Calculations on CuWO4 in P-1, No. 2 with MS2 yield a magnetic moment of 0.17 μB/atom.
With PET-MAD-S 1.6 (machine-learned potential), we obtain for CsGaF4 in I-4m2, No. 119 (remark: without LO-TO splitting) a highest zone-center phonon of 624 cm-1.
Calculations on BaYbPBr in R3m, No. 160 (-1.2% uniaxial strain along [0001]) with DFT-PBE yield a lattice constant a of 4.458 Å, a lattice constant c of 22.28 Å, a density of 5.473 g/cm³, a mean distance to the nearest neighbour of 3.036 Å, a shortest distance from Yb to its first shell of neighbours of 2.899 Å and a longest distance from Yb to its first shell of neighbours of 3.219 Å.
Calculations on CsKSnCl6 in F-43m, No. 216 (-0.8% uniaxial strain along [001]) with DFT-PBE yield a volume of 32.2 Å³/atom.
With DFT (LDA), we obtain for AgO in P2_1/c, No. 14 a lattice constant a of 5.686 Å, a lattice constant b of 3.439 Å, a lattice constant c of 5.462 Å, a density of 8.089 g/cm³, a mean distance to the nearest neighbour of 2.023 Å and a β of the conventional cell of 107.7 °. When it is measured, the density is 7.5 g/cm³ (298 K).
Calculations on AlTaO4 in Pbcn, No. 60 (+1.6% biaxial strain in the (010) plane) with DFT-HSE06 yield a calculated smallest direct gap of 5.065 eV.
Calculations on α-GaPO4 (+2.4% biaxial strain in the (0001) plane, other dimensions held) with DFT-PBE (remark: doubtful) yield a hole mass (harmonic mean over directions) of 5.411 m_e.
With DFT-PBEsol, we obtain for 4H-Si in P6_3/mmc, No. 194 a calculated smallest direct gap of 1.149 eV. Measurements on Si (phase not stated) find a smallest direct gap of 3.4 eV (4.2 K, at the Γ point).
Calculations on MnCoAlSi in F-43m (+1.5% uniaxial strain along [111]) with vdW-DF-C09 yield a volume of 11.2 Å³/atom.
With DFT-PBE, we obtain for CdIn2GeO6 in P-6m2, No. 187 (at 15 GPa) a lattice constant a of 3.461 Å, a lattice constant c of 11.87 Å, a density of 6.886 g/cm³, a mean distance to the nearest neighbour of 1.971 Å, a longest distance from Ge to its first shell of neighbours of 1.998 Å and a change in volume of -10.24 %.
With PET-OMAD-S (machine-learned potential), we obtain for NbVO5 in Cm, No. 8 (-1.5% biaxial strain in the (001) plane) an energy relative to the unstrained cell of 6.004 meV/atom and a mean in-plane stress, positive in tension of -4.733 GPa.
Calculations on Cd3SeTe2 in C222, No. 21 (-4.5% biaxial strain in the (100) plane) with DFT-r2SCAN yield a volume of 28.4 Å³/atom.
Calculations on InN (+1% biaxial strain in the (0001) plane) with PBE+D3 yield an energy relative to the unstrained cell of 2.079 meV/atom and a mean in-plane stress, positive in tension of 2.094 GPa.
Calculations on defect chalcopyrite ZnGa2Se4 (-1% biaxial strain in the (001) plane) with DFT-PBEsol yield a static dielectric constant of 11.0.
Calculations on wurtzite CdSe in P6_3mc, No. 186 with PET-MAD-S 1.6+D3(BJ) (machine-learned potential) yield a volume of 28.3 Å³/atom. In experiments on it, the volume is 28.05 Å³/atom (diffraction).
Calculations on ordered Hf0.5Ti0.5N in P4/mmm, No. 123 with DFT-PBE yield a volume of 10.8 Å³/atom.
Calculations on InAl2Sb3 in P3m1 with MACE-MPA-0 (machine-learned potential) yield a volume of 31.8 Å³/atom.
With DFT-PBE, we obtain for Ru2NbVN4 in Cm, No. 8 (+2.4% biaxial strain in the (001) plane, other dimensions held) a calculated band gap of 0.00 eV.
Calculations on WS3 in P6/mmm, No. 191 (at 6 GPa) with PW91 yield a density of states within about 0.4 eV of the Fermi level of 0.530 states/eV per atom.
With rev-vdW-DF2, we obtain for ScB2N3 in P63/mcm (on the lattice of AlB2N3) (remark: without LO-TO splitting) a highest zone-center phonon of 1432 cm-1.
Calculations on ordered Sn0.5Ge0.5O2 in Cmmm, No. 65 (-0.5% biaxial strain in the (001) plane) with rigid-ion Morse (force field) yield a volume of 10.6 Å³/atom.
With PBE+D3(BJ), we obtain for InVTe4 in P-6m2, No. 187 (remark: doubtful) a formation energy of -0.07 eV/atom.
Calculations on LiSrTiH6 in F-43m, No. 216 with AM05 yield a magnetic moment of 0.11 μB/atom.
Calculations on elpasolite K2NaYF6 with DFT-PBE yield a volume of 17.5 Å³/atom.
Calculations on a freestanding sheet of CdI2 with DFT-PBE yield an ionization potential of 6.41 eV.
With DFT-PBEsol, we obtain for In3GaAsBi3 in Pmm2, No. 25 a formation energy of 0.03 eV/atom.
Calculations on ZnTe in P6_3/mmc, No. 194 with DFT-r2SCAN (remark: doubtful: it includes the strain energy of another functional's geometry) yield a formation energy of -0.21 eV/atom. In experiments on ZnTe (F-43m), the formation enthalpy is -28.1 kcal/mol (298 K).
Calculations on Sn3Ge4Te7 in C2/m (+3% biaxial strain in the (010) plane) with PET-MAD-S 1.6 (machine-learned potential) yield a volume of 30.4 Å³/atom.
With DFT-r2SCAN, we obtain for ordered ZnS0.625Se0.375 in P3m1, No. 156 (+1% uniaxial strain along [1-100]) a lattice constant a of 3.905 Å, a lattice constant c of 25.38 Å, a density of 4.591 g/cm³, a mean distance to the nearest neighbour of 2.359 Å, a shortest distance from Se to its first shell of neighbours of 2.415 Å and a longest distance from Se to its first shell of neighbours of 2.457 Å.
With DFT-PBEsol, we obtain for ordered Ga0.5In1.5O3 in Pm, No. 6 a shortest distance from O to its first shell of neighbours of 1.852 Å and a longest distance from O to its first shell of neighbours of 2.287 Å.
With DFT-PBE, we obtain for Fe2PtNi in Cmmm, No. 65 a density of states within about 0.2 eV of the Fermi level of 0.640 states/eV per atom, a mean Fermi velocity of 4.224 10⁵ m/s, a spin polarisation near the Fermi level of -47.21 % and a largest spin moment on one atom of 2.754 μB.
With DFT-PBE, we obtain for Ni in Im-3m, No. 229 a density of 8.892 g/cm³, a mean distance to the nearest neighbour of 2.424 Å, a lattice constant a of 2.799 Å and a mean distance from the Ni site to its 8 nearest neighbours of 2.424 Å. Experimentally, Ni (Fm-3m) has a density of 8.9 g/cm³ (fibre). Experimentally, Ni (bcc, Im-3m) has a = 2.82 Å (film, for GaAs(001), epitaxial on GaAs(001), grown at 170 K).